formula & symmetry & case & functional & remark & highest zone-center phonon [cm⁻¹] & experimental value \\
\hline
ordered Ge$_{0.25}$Si$_{0.75}$ & P3m1 & - & revPBE & without LO-TO splitting & 476 & Ge0.25Si0.75 (diamond-type random alloy, Fd-3m): highest zone-centre phonon = 502 cm⁻¹ (film, 300 K, Raman scattering) \\
wurtzite CuCl & P63mc & - & GFN1-xTB (tight binding) & without LO-TO splitting & 256 & CuCl (F-43m): highest zone-centre phonon = 166 cm⁻¹ (4.2 K, inelastic neutron scattering) \\
fluorite-type mercury difluoride & - & - & GGA-PBEsol & without LO-TO splitting & 239 & - \\
Ba$_2$ZrNbO$_6$ & P4/mmm & - & GGA-PBE & without LO-TO splitting & 621 & - \\
TaWAl$_6$ & P$\bar{6}$m2 & - & EAM (force field) & without LO-TO splitting & 304 & - \\
CoNiSi$_4$ & P4/mmm & -1% uniaxial strain along [001] & PET-OMat-S (machine-learned potential) & without LO-TO splitting & 391 & - \\
CsCl-type ruthenium monoaluminide & - & +1% uniaxial strain along [111] & PET-OMAD-S (machine-learned potential) & without LO-TO splitting & 319 & - \\
trigonal Hg₃SSeTe & P3m1, trigonal & - & MACE-MPA-0 (machine-learned potential) & without LO-TO splitting & 221 & - \\
MgGeN$_2$ (magnesium germanium nitride) & R3m & +1.5% biaxial strain in the (0001) plane & PET-OMat-S (machine-learned potential) & without LO-TO splitting & 772 & - \\
Mn$_2$AlO$_4$ & Imma & - & CHGNet 0.3.0 (machine-learned potential) & without LO-TO splitting & 542 & - \\
NbZrO4 & P-4m2 & - & GGA-PBEsol & without LO-TO splitting & 642 & - \\
Ti$_2$MnCN$_2$ & P3m1 & - & MACE-MPA-0 (machine-learned potential) & without LO-TO splitting & 570 & - \\
Sc$_4$GeO$_8$ & C2/m & - & MACE-MPA-0 (machine-learned potential) & without LO-TO splitting & 666 & - \\
OsAl$_2$ & I4/mmm & +1.6% biaxial strain in the (001) plane & PET-OMAD-S (machine-learned potential) & without LO-TO splitting & 448 & - \\
GeSi$_5$ & P3m1 & at 2 GPa & GGA-PBE & without LO-TO splitting & 504 & - \\
Ba$_2$MnNiO$_6$ & P4/mmm & - & MACE-MPA-0 (machine-learned potential) & without LO-TO splitting & 423 & - \\